rhombohedral ZnHgMg2S4 (space group R3m, No. 160); OFR2; mean atomic volume: 22.3 Å^3/atom
trigonal Zn2SSe (space group P3m1, No. 156); PET-MAD-S 1.6+D3(BJ) (machine-learned potential); mean atomic volume: 20.8 Å^3/atom
tetragonal Sn2CdBeP4 (space group I-4, No. 82); PET-OMAD-S (machine-learned potential); mean atomic volume: 22.1 Å^3/atom
tetragonal Pd2CuV (space group P4/mmm, No. 123); SevenNet-0 (machine-learned potential); mean atomic volume: 14.0 Å^3/atom
rhombohedral AlBP2 (space group R3m, No. 160), at p = 8 GPa; DFT-r2SCAN; mean atomic volume: 15.0 Å^3/atom
rhombohedral Pd3PtSr2 (space group R-3m, No. 166), (10-10)-plane biaxial strain: +1.6%; vdW-DF3-opt2; mean atomic volume: 20.3 Å^3/atom
monoclinic SnPb2MgSe4 (space group C2/m, No. 12), at p = 3 GPa; DFT-r2SCAN; mean atomic volume: 25.5 Å^3/atom
cubic RuYNaH6 (space group F-43m, No. 216), (111)-plane biaxial strain: -0.8%; vdW-DF-cx; mean atomic volume: 9.3 Å^3/atom
cubic BTaO4 (space group F-43m, No. 216); vdW-DF3-opt1; mean atomic volume: 18.4 Å^3/atom; vs experiment: BTaO4 (I41/amd): volume 8.82 Å³/atom (diffraction)
hexagonal ZnNaAs (space group P63/mmc, No. 194); DFT-r2SCAN; mean atomic volume: 21.6 Å^3/atom
tetragonal Ir2CaSiGe (space group I4mm, No. 107); DFT-r2SCAN; mean atomic volume: 17.3 Å^3/atom
trigonal TiP2O6F2 (space group P-3m1, No. 164); optB88-vdW (remark: doubtful: it relaxed to a cell whose proportions differ from the given one's by over 8%); mean atomic volume: 12.2 Å^3/atom
rhombohedral magnesium germanium nitride (MgGeN2) (space group R3m, No. 160), (10-10)-plane biaxial strain: +2%; PET-OMat-S (machine-learned potential); mean atomic volume: 12.7 Å^3/atom
NbAu3 (space group P4/mmm); DFT (LDA); mean atomic volume: 16.8 Å^3/atom
monoclinic Al3Zn2Mg (space group P2/m, No. 10); DFT-HSE06; mean atomic volume: 16.9 Å^3/atom
cubic strontium hexafluorozirconate (SrZrF6) (space group Fm-3m, No. 225); SG4; mean atomic volume: 21.8 Å^3/atom
chalcopyrite copper aluminium diselenide (space group I-42d, No. 122), (100)-plane biaxial strain: +1%; SevenNet-0 (machine-learned potential); mean atomic volume: 22.4 Å^3/atom; vs experiment: unstrained CuAlSe2 (I-42d): volume 21.54 Å³/atom (diffraction)
triclinic ScAsS2 (space group P1, No. 1); PET-MAD-S 1.6+D3(BJ) (machine-learned potential); mean atomic volume: 23.3 Å^3/atom
V2Zn3 (space group P-1); PET-OMat-S (machine-learned potential); mean atomic volume: 14.2 Å^3/atom
orthorhombic Mg2RaS2O (space group Immm, No. 71); PET-MAD-S 1.6 (machine-learned potential); mean atomic volume: 21.2 Å^3/atom
tetragonal Mg2NaKP2 (space group P4mm, No. 99); LDA+SOC; mean atomic volume: 22.1 Å^3/atom
monoclinic AuBaO2 (space group C2/m, No. 12); DFT-HSE06; mean atomic volume: 23.3 Å^3/atom
cubic Cu4PtNb (space group F-43m, No. 216); DFT (LDA); mean atomic volume: 12.4 Å^3/atom
tetragonal Ga2AgPdLa (space group I-4m2, No. 119); DFT-HSE06 (remark: doubtful: it relaxed to a cell whose proportions differ from the given one's by over 8%); mean atomic volume: 20.6 Å^3/atom
2H-barium nickel trioxide, uniaxial strain ε = -3% along [0001]; SevenNet-0 (machine-learned potential); mean atomic volume: 13.4 Å^3/atom; vs experiment: unstrained BaNiO3 (P63/mmc): volume 13.20 Å³/atom (diffraction)
monoclinic InScTe2 (space group C2/m, No. 12); BEEF-vdW; mean atomic volume: 32.4 Å^3/atom
rhombohedral ZnNiLaGe (space group R3m, No. 160); PET-OMat-S (machine-learned potential); mean atomic volume: 19.9 Å^3/atom
hexagonal niobium(II) sulfide (NbS) (space group P-6m2, No. 187); vdW-DF-cx; mean atomic volume: 15.4 Å^3/atom; vs experiment: volume 15.55 Å³/atom (diffraction)
orthorhombic ThZnN2 (space group Pmmn, No. 59); PET-OMat-S+D3(BJ) (machine-learned potential); mean atomic volume: 15.3 Å^3/atom
monoclinic InSc2Y3N6 (space group C2/m, No. 12), uniaxial strain ε = +1.2% along [010]; DFT-PBEsol; mean atomic volume: 13.1 Å^3/atom
cubic AlZnCuPd (space group F-43m, No. 216); mBEEF; mean atomic volume: 13.4 Å^3/atom
cubic IrMnTe (space group F-43m, No. 216); MACE-MPA-0 (machine-learned potential); mean atomic volume: 19.3 Å^3/atom